First-principles data

Compound; Space group; System; Method; Remark; Result; experiment
zinc-blende CaTe; -; at 1.5 gigapascals; GGA-PBEsol; -; V/N 41.0 Å^3/atom; CaTe (Fm-3m) at ambient pressure: volume 31.93 Å³/atom (diffraction)
orthorhombic TiHf2GeO8; C222; -; r²SCAN; doubtful: two programs disagree under PBEsol; static ε_r 29.2; -
CaAl2Ge2; P-3m1; -; r²SCAN+rVV10; -; DOS near E_F (about ±0.2 eV) 0.067 states/eV per atom; -
orthorhombic Au-Ag-In compound AuAg3In2; Amm2; -; MACE-MPA-0 (machine-learned potential); -; lowest optical-branch frequency at the BZ center (negative for an imaginary mode) 56.08 cm⁻¹; -